Q: What does PET-OMAD-S (machine-learned potential) give for Mo2RuCu (space group P4mm)?
A: The elastic constant C44 is 46.68 GPa, the Poisson's ratio (Hill average) is 0.403, the longitudinal speed of sound in a polycrystal is 5.523 km/s, the transverse speed of sound in a polycrystal is 2.229 km/s and the elastic Debye temperature is 312.2 K.

Q: What does MACE-MPA-0 (machine-learned potential) give for CuIr (space group P4/mmm, no. 123)?
A: The elastic constant C44 is 110.7 GPa, the Poisson's ratio (Hill average) is 0.363, the longitudinal speed of sound in a polycrystal is 4.369 km/s, the transverse speed of sound in a polycrystal is 2.027 km/s and the elastic Debye temperature is 286.9 K.

Task: estimate the DFT (PBEsol) result for CdZnO2 (space group R3m).
Answer: elastic constant C44 17.55 GPa, Poisson's ratio (Hill average) 0.404, longitudinal speed of sound in a polycrystal 4.889 km/s, transverse speed of sound in a polycrystal 1.960 km/s and elastic Debye temperature 274.8 K

Task: estimate the EAM (force field) result for AgCuAl<sub>2</sub> (space group P3m1, no. 156) (remark: doubtful: it relaxed to a cell whose proportions differ from the given one's by over 8%).
Answer: elastic constant C44 25.52 GPa, Poisson's ratio (Hill average) 0.361, longitudinal speed of sound in a polycrystal 4.890 km/s, transverse speed of sound in a polycrystal 2.278 km/s and elastic Debye temperature 304.7 K

Q: What does DFT (PBE) give for CsCl-type ruthenium aluminide?
A: The elastic constant C44 is 126.8 GPa, the Poisson's ratio (Hill average) is 0.276, the longitudinal speed of sound in a polycrystal is 6.656 km/s, the transverse speed of sound in a polycrystal is 3.702 km/s and the elastic Debye temperature is 514.9 K.
In experiments on it, the Poisson's ratio is 0.28 (polycrystal, experimental column of Table 8).

Task: estimate the PET-OMat-S (machine-learned potential) result for CoPtAgAl<sub>3</sub> (space group P4mm, no. 99).
Answer: elastic constant C44 60.30 GPa and Poisson's ratio (Hill average) 0.380

Task: estimate the DFT (PBEsol) result for GaBSb<sub>2</sub> (space group P-4m2, no. 115).
Answer: elastic constant C44 53.74 GPa, Poisson's ratio (Hill average) 0.247, Vickers hardness (empirical estimate) 6.575 GPa, longitudinal speed of sound in a polycrystal 4.695 km/s, transverse speed of sound in a polycrystal 2.720 km/s and elastic Debye temperature 316.7 K

Q: What does PET-OMAD-S (machine-learned potential) give for Al<sub>2</sub>NP (space group P3m1, no. 156)?
A: The elastic constant C44 is 35.27 GPa, the Poisson's ratio (Hill average) is 0.321, the Vickers hardness (empirical estimate) is 6.814 GPa, the longitudinal speed of sound in a polycrystal is 7.906 km/s, the transverse speed of sound in a polycrystal is 4.056 km/s and the elastic Debye temperature is 548.8 K.

Q: What does SevenNet-0 (machine-learned potential) give for TaTiMo (space group I4mm, no. 107)?
A: The elastic constant C44 is 25.67 GPa, the Poisson's ratio (Hill average) is 0.422, the longitudinal speed of sound in a polycrystal is 4.674 km/s, the transverse speed of sound in a polycrystal is 1.717 km/s and the elastic Debye temperature is 226.8 K.

Q: What does PET-MAD-S 1.6 (machine-learned potential) give for TaNb2CN2 (space group P-6m2)?
A: The elastic constant C44 is 165.7 GPa, the Poisson's ratio (Hill average) is 0.204, the longitudinal speed of sound in a polycrystal is 7.220 km/s, the transverse speed of sound in a polycrystal is 4.403 km/s and the elastic Debye temperature is 649.1 K.

Q: What does PET-OMAD-S (machine-learned potential) give for ZnGeN<sub>2</sub> (zinc germanium nitride) (space group R3m, no. 160)?
A: The elastic constant C44 is 68.84 GPa, the Poisson's ratio (Hill average) is 0.287, the longitudinal speed of sound in a polycrystal is 6.620 km/s, the transverse speed of sound in a polycrystal is 3.620 km/s and the elastic Debye temperature is 532.5 K.

Q: What does PET-OMAD-S (machine-learned potential) give for TaN (tantalum mononitride) (space group P6<sub>3</sub>/mmc, no. 194)?
A: The elastic constant C44 is 216.3 GPa, the Poisson's ratio (Hill average) is 0.253, the longitudinal speed of sound in a polycrystal is 6.069 km/s, the transverse speed of sound in a polycrystal is 3.489 km/s and the elastic Debye temperature is 527.9 K.

Q: What does PET-MAD-S 1.6 (machine-learned potential) give for ordered Mg<sub>0.25</sub>Zn<sub>0.75</sub>Se (space group I-42m, no. 121)?
A: The elastic constant C44 is 35.96 GPa, the Poisson's ratio (Hill average) is 0.300, the longitudinal speed of sound in a polycrystal is 4.421 km/s, the transverse speed of sound in a polycrystal is 2.362 km/s and the elastic Debye temperature is 273.9 K.

Task: estimate the PET-OMAD-S (machine-learned potential) result for hcp osmium (P = 3 GPa).
Answer: elastic constant C44 215.6 GPa, Poisson's ratio (Hill average) 0.240, longitudinal speed of sound in a polycrystal 5.576 km/s, transverse speed of sound in a polycrystal 3.259 km/s and elastic Debye temperature 449.0 K
Experimentally, Os (P63/mmc) at ambient pressure has a C44 of 259.2 GPa (single crystal, 300 K) and a longitudinal speed of sound of 5750 m/s, or 5.75 km/s (polycrystal, 293 K). Experimentally, Os (hcp, P63/mmc) at ambient pressure has a Poisson's ratio of 0.25 and a transverse speed of sound of 3340 m/s. Experimentally, Os (hexagonal, P63/mmc) at ambient pressure has a Debye temperature of 500 K.

Q: What does MACE-MPA-0 (machine-learned potential) give for γ-TiAl (space group P4/mmm)?
A: The elastic constant C44 is 117.4 GPa, the Poisson's ratio (Hill average) is 0.261, the longitudinal speed of sound in a polycrystal is 7.557 km/s, the transverse speed of sound in a polycrystal is 4.295 km/s and the elastic Debye temperature is 562.4 K.
Measurements on TiAl (γ, P4/mmm) find a Poisson's ratio of 0.238.

Task: estimate the DFT (PBEsol) result for B3 beryllium telluride.
Answer: elastic constant C44 51.63 GPa, Poisson's ratio (Hill average) 0.222, longitudinal speed of sound in a polycrystal 4.749 km/s, transverse speed of sound in a polycrystal 2.838 km/s and elastic Debye temperature 333.7 K